Simulation summary

| Formula | Symmetry | Functional | Result | experiment |
|---|---|---|---|---|
| CdGeO₃ | No. 15 | r2SCAN + SOC | spin-splitting energy ΔE (VB) 0.00 meV; spin-splitting parameter α of the valence band 0.00 eV Å; conduction-band spin splitting 0.00 meV; CB spin-splitting coefficient α 0.00 eV Å | - |
| AgCrSe₂ | No. 166 | DFT-r2SCAN | largest magnetic moment from the spin density integrated over an atomic sphere 2.90 μ_B | AgCrSe2 (layered R3m, ordered Ag): ordered moment = 2.58 μB (for Cr, 1.5 K, neutron powder diffraction) |
| K₂TaBr₂Cl₄ | No. 12 | r2SCAN+rVV10 | cell volume per atom 28.0 Å³ per atom | - |
| ordered Ba₀.₅Ca₀.₅Br₂ | No. 13 | r2SCAN+rVV10 | electric field gradient (EFG) Vzz at barium nuclei -3.29 ×10²¹ V/m²; electric field gradient asymmetry η at the barium nucleus 0.61; Ba quadrupolar coupling magnitude 18.8 MHz; highest Ba NQR frequency 9.96 MHz; electric field gradient (EFG) Vzz at calcium nuclei -1.12 ×10²¹ V/m²; electric field gradient asymmetry η at the calcium nucleus 0.99 | - |
| Ca6AlSb2 | P-62m | r2SCAN+rVV10 | per-atom electron population of the occupied Al(3p) states 3.9; occupied Al 3p band centre relative to EF -1.28 eV; per-atom electron population of the occupied Sb(5s) states 1.8; occupied Sb 5s band centre relative to EF -9.65 eV; per-atom electron population of the occupied Sb(5p) states 4.9; occupied Sb 5p band centre relative to EF -2.82 eV | - |
| ZnMnBr4 | R-3m | r2SCAN+U+rVV10 | energy above hull (E_hull) 25 meV atom⁻¹; ρ_calc 4.71 g/cc | - |
| Ba₂Au₃Sn₄Ge | No. 115 | DFT-r2SCAN | L* value 79; CIELAB red-green coordinate a* 0.00; CIE 1976 b* coordinate 2; metric chroma C*ab 2 | - |
| Hf₃CN₂ | No. 164 | DFT-r2SCAN | formation energy -1.67 eV atom⁻¹ | - |
| Nb3S4 | P-3m1 | r2SCAN+rVV10 | volume-normalized absorption cross section of a small nanosphere in water (400–700 nm) 12 μm²/μm³; volume-normalized absorption cross section of a small nanosphere in water (700–1350 nm) 7.9 μm²/μm³ | - |
| Na₁₀Co₄O₉ | No. 2 | r2SCAN+U | me* (DOS) 0.64 m0; effective density of states in the conduction band at 300 K 1.3e+19 cm^-3; splitting between the lowest CB and the next like-spin CB 0.06 eV; mdh* 16 m0; hole effective density of states (Nv) at 300 K 1.6e+21 cm^-3; E(VB) − E(VB−1) in the spin channel of the valence-band maximum 0.00 eV | - |
| Ca₃Pd₃Ag | No. 63 | DFT-r2SCAN | Re(ε) at 633 nm -4.3; imaginary part of the dielectric function at 633 nm 11 | - |
| Rb₃CeSc₂Te₆ | No. 12 | DFT-HSE06 | calculated lowest direct bandgap 2.51 eV | - |
| Ag₆ZnSn | No. 38 | DFT-r2SCAN | Ag 4d partial density of states at the Fermi level per eV per Ag atom 0.042; Zn 3d partial density of states at the Fermi level per eV per Zn atom 0.005; Sn 5s partial density of states at the Fermi level per eV per Sn atom 0.088; Sn 5p partial density of states at the Fermi level per eV per Sn atom 0.54 | - |
| Cs₂PuBr₅Cl | No. 8 | r2SCAN+U | electric field gradient (EFG) Vzz at chlorine nuclei 3.99 ×10²¹ V/m²; electric field gradient asymmetry η at the chlorine nucleus 0.10; Cl quadrupolar coupling magnitude 7.89 MHz; highest Cl NQR frequency 3.95 MHz | - |
| Zr₅Ga₂Al | No. 140 | DFT-r2SCAN | Zr 4d partial density of states at the Fermi level per eV per Zr atom 0.91; Ga 4s partial density of states at the Fermi level per eV per Ga atom 0.019; Ga 4p partial density of states at the Fermi level per eV per Ga atom 0.28; Al 3p partial density of states at the Fermi level per eV per Al atom 0.23 | - |
| La6Mg23Bi | Fm-3m | DFT-r2SCAN | distance between nearest magnesium atoms 3.01 Å; nearest-neighbour La–Bi distance 3.24 Å | - |
| MgPt₂AuO₆ | No. 65 | DFT-r2SCAN | Pt 5d partial density of states at the Fermi level per eV per Pt atom 0.52; Au 5d partial density of states at the Fermi level per eV per Au atom 0.19; O 2p partial density of states at the Fermi level per eV per O atom 0.12 | - |
| Ca₃Au₉Al₂ | No. 71 | DFT-r2SCAN | Bader partial charge averaged over Ca sites 1.47 e; Bader partial charge averaged over Au sites -0.87 e; Bader partial charge averaged over Al sites 1.70 e | - |
| Tl2CdInCl5 | Immm | r2SCAN+rVV10 | formation energy -1.18 eV atom⁻¹ | - |
| Li₂AgCrCl₆ | No. 146 | r2SCAN+U shifted to the HSE06 gap | E_onset (direct absorption, α = 1/μm) 3.25 eV; calculated absorption onset relative to the band gap 0.10 eV; E_onset (direct absorption, α = 10/μm) 3.32 eV; α_dir(589 nm) 0.00 per μm; ideal PCE at 0.5 μm absorber thickness (direct transitions only) 2.3 % | - |
| Au₅AlBi | No. 123 | DFT-r2SCAN | ρλ along the worst axis 14.9 ×10⁻¹⁶ Ω m² | - |
| CsPuH2Cl8 | P-1 | DFT-HSE06 | calculated lowest direct bandgap 2.35 eV | - |
| CuC₃N₇H₄ | No. 2 | r2SCAN+rVV10 | C24 1.6 GPa; C25 -2.0 GPa; C26 0.6 GPa; C34 10.5 GPa; C35 -3.5 GPa; C36 -6.0 GPa | - |
| skutterudite-type NiP₃ | - | DFT-r2SCAN | interband imaginary permittivity ε″ at 0.5 eV 54; interband imaginary permittivity ε″ at 0.75 eV 30; interband imaginary permittivity ε″ at 1 eV 21; interband imaginary permittivity ε″ at 1.25 eV 16; interband imaginary permittivity ε″ at 1.5 eV 14; interband imaginary permittivity ε″ at 2 eV 15 | - |